First-principles data

Within DFT-r2SCAN, orthorhombic perovskite strontium zirconate(100) surface in #62 (5.8 Å thick film) is found to have a calculated bandgap energy of 3.88 eV. Within DFT (LDA), Al3GaN2P2 in Pm (remark: doubtful: it includes the strain energy of another functional's geometry) is found to have a formation energy of -0.72 eV/atom. ordered Mg<sub>0.5</sub>Zn<sub>0.5</sub>Te(11-20) surface in #156 (4.4 Å thick film) was studied in HSE06@PBE, where its VBM depth below vacuum equals 6.32 eV. Experiment gives InP (F-43m) an ionisation energy of 5.7 eV (sum of gap and electron affinity). Within PBE+D3, WZ indium phosphide(10-10) surface (7.2 Å thick film) is found to have a VBM depth below vacuum of 5.21 eV. Within DFT-PBEsol, Zr<sub>3</sub>C (zirconium carbide) in #182 is found to have a calculated bandgap energy of 0.00 eV. A 2D sheet of CoBi<sub>2</sub>Se<sub>4</sub> (cobalt bismuth selenide) in #166 (2 layers thick) was studied in rev-vdW-DF2, where its vacuum work function equals 4.80 eV. GeSiTi(001) surface in #13 (9.0 Å thick film) was studied in DFT-PBE, where its electronic density of states near the Fermi level (within about 0.2 eV) equals 0.562 states/eV per atom. Within DFT-PBE, a (100) film of TaWGe2Si2 (about 8 Å thick (on the ordered crystal's own axes)) is found to have a calculated bandgap energy of 0.00 eV. GeLi<sub>8</sub>O<sub>8</sub>Si in #38 was studied in MS2, where its calculated bandgap energy equals 5.00 eV. Within DFT-PBE, GePb<sub>4</sub>SeTe<sub>4</sub>(11-20) surface in #160 (4.4 Å thick film) (remark: doubtful: it includes the strain energy of another functional's geometry) is found to have a surface formation energy of 0.14 J m⁻². Experimentally, AlN (P63mc) has an ionisation energy of 9.5 eV (air-exposed epitaxial film, unchanged after sputter and anneal, synchrotron ARUPS). Within DFT-PBEsol, the (11-20) surface of wurtzite AlN in P63mc (7.8 Å film) is found to have a VBM depth below vacuum of 5.71 eV. In the lab, Cl8MnNa6 (Fm-3m) shows a = 11.227 Å (Mg6MnO8 type, powder, 300 K, X-ray and neutron diffraction). Suzuki phase Cl<sub>8</sub>MnNa<sub>6</sub> was studied in DFT-PBE, where its a-axis length equals 11.33 angstrom, its ρ equals 2.174 g/cm^3, its mean nearest-neighbour (NN) spacing equals 2.710 angstrom and its avg. distance from Na to its 6 NNs equals 2.842 angstrom. Pt2Mo-type Ni<sub>2</sub>V(001) surface (7.5 Å thick film) was studied in DFT-r2SCAN, where its vacuum work function equals 4.96 eV. Within DFT-r2SCAN, the (010) facet of HfTiVN<sub>3</sub> (hafnium titanium vanadium nitride) in #44 (8.7 Å thick film) (remark: doubtful) is found to have a maximum local spin moment of 1.840 μ_B. Within DFT-PBEsol, BeGeP<sub>4</sub>SnZn(100) surface in #82 (10.8 Å thick film) is found to have a surface formation energy of 1.07 J m⁻². The (11-20) surface of TlYS2 in R-3m (7.9 Å film) was studied in HSE06@PBE, where its calculated minimum direct energy gap equals 2.904 eV. Within DFT-PBE, VTiSi<sub>4</sub> (vanadium titanium silicide) in #12 (remark: doubtful: it includes the strain energy of another functional's geometry) is found to have a formation energy of -0.41 eV/atom. Within DFT-r2SCAN, a neutral N vacancy defect (VN) (site 3 of 4) in Ti<sub>8</sub>N<sub>5</sub> (titanium nitride) in #115 (26-atom supercell) is found to have an average outward displacement of the defect's nearest neighbors of 0.021 angstrom and a maximum atomic displacement in the host lattice of 0.101 angstrom. ordered Ta<sub>1.5</sub>Nb<sub>0.5</sub>O<sub>5</sub> in #6 was studied in HSE06@PBE, where its calculated bandgap energy equals 4.64 eV. Within DFT (LDA), PbSSeSn(11-20) surface in #160 (4.2 Å thick film) is found to have a calculated bandgap energy of 1.22 eV. Within DFT-PBE, D022 NbAl3 in I4/mmm (remark: doubtful: it includes the strain energy of another functional's geometry) is found to have a formation energy of -0.42 eV/atom. Within DFT-PBEsol, B substituting for Si (site 2 of 6) in C2Si3 in Cm (16.7% B) is found to have an a-axis length of 16.48 angstrom, a lattice parameter b of 3.063 angstrom, a lattice constant c of 4.512 angstrom, a mean distance between the dopant and the closest atom of 1.597 angstrom and a relative change in volume per atom of -7.809 %. A neutral As vacancy defect (VAs) in AsBeGeP in #160 (28-atom supercell, referenced to the pure elements) was studied in DFT-PBEsol, where its formation enthalpy equals 1.84 eV. Within DFT-PBEsol, the (110) surface of CuIn4 in Ccce (8.2 Å film) is found to have a vacuum work function of 3.97 eV. Within DFT (LDA), δ-AuSn(11-20) surface in #194 (4.3 Å thick film) is found to have a vacuum work function of 4.30 eV. Within DFT-r2SCAN, ordered Hf<sub>0.5</sub>Zr<sub>0.5</sub>O<sub>2</sub>(010) surface in #11 (7.2 Å thick film) is found to have an electron affinity χ of 2.18 eV. intermetallic MnFe<sub>2</sub>Ni<sub>3</sub> in #47 was studied in MEAM (force field), where its lowest Γ-point phonon frequency excluding acoustic modes (imaginary reported as negative) equals 50.27 cm-1. When Nb2O5 (C2/c) is measured, the volume is 11.91 Å³/atom (diffraction). Within MACE-MPA-0 (machine-learned potential), Nb2O5 in Pbam is found to have a volume of 17.7 Å³/atom. Cd3SeTe2 in I-4m2 was studied in HSE06@PBE, where its calculated minimum direct energy gap equals 1.327 eV. A (11-20) film of MnSb (about 8 Å thick, with Ti for the outermost Mn) was studied in DFT-r2SCAN (remark: doubtful), where its vacuum work function equals 4.34 eV. Within DFT-PBEsol, neutral F in an interstitial position (F<sub>i</sub>) in germanium nitride in #220 (28-atom supercell) is found to have a maximum local spin moment of 0.090 μ_B. Within rev-vdW-DF2, a thin film exposing the (110) face of gallium phosphide (approx. thickness 10 Å, Sb instead of the outermost P) (remark: doubtful) is found to have an electronic density of states near the Fermi level (within about 0.2 eV) of 0.060 states/eV per atom.